How well do first-principles methods describe Cr2GaC (P63/mmc)?

Density
- experiment: 6.81 g/cm³ (theoretical density from lattice parameters)
- calculated, r²SCAN: 6.5 g/cm³

Lattice constant c
- experiment: 12.605 Å (powder XRD)
- experiment: 12.606 Å (295 K, powder XRD)
- experiment: 12.61 Å
- calculated, rVV10: 12.56 Å
- calculated, revPBE: 12.62 Å
- calculated, PBE: 12.52 Å
- calculated, LDA: 12.26 Å
- calculated, PBE0: 12.71 Å
- calculated, r²SCAN: 12.47 Å
- calculated, vdW-DF3-opt2: 12.41 Å
- calculated, optB88-vdW: 12.46 Å
- calculated, HSE06: 12.89 Å
- calculated, optB86b-vdW: 12.42 Å
- calculated, AM05: 12.38 Å
- calculated, PBEsol: 12.38 Å
- calculated, vdW-DF-cx: 12.39 Å
- calculated, BLYP: 12.6 Å

Lattice constant a
- experiment: 2.884 Å (powder XRD)
- calculated, PBEsol: 2.833 Å
- calculated, LDA: 2.807 Å
- calculated, revPBE: 2.896 Å
- calculated, PBE0: 2.968 Å
- calculated, BEEF-vdW: 2.886 Å
- calculated, rVV10: 2.896 Å
- calculated, PBE+D3: 2.843 Å
- calculated, LAK: 2.997 Å
- calculated, PBE: 2.877 Å
- calculated, HSE06: 2.991 Å
- calculated, HSE06+D3: 2.935 Å
- calculated, BLYP: 2.942 Å
- calculated, r²SCAN: 2.963 Å
- calculated, r2SCANh: 2.971 Å

Bulk modulus
- experiment: 188 GPa (powder, synchrotron XRD in a diamond anvil cell to 50 GPa)
- calculated, AM05: 204 GPa
- calculated, r2SCAN+D4: 147 GPa
- calculated, BEEF-vdW: 155 GPa
- calculated, LDA: 217 GPa
- calculated, RPBE: 149 GPa
- calculated, HSE06: 128 GPa
- calculated, rVV10: 164 GPa
- calculated, optB88-vdW: 166 GPa
- calculated, PBEsol: 193 GPa
- calculated, BLYP: 138 GPa
- calculated, r²SCAN: 143 GPa
- calculated, vdW-DF-cx: 186 GPa
- calculated, PBE: 168 GPa
- calculated, vdW-DF3-opt2: 180 GPa

Band gap
- experiment: 0 eV (Cr2AlC type, a metal, no gap)
- calculated, r²SCAN: 0.00 eV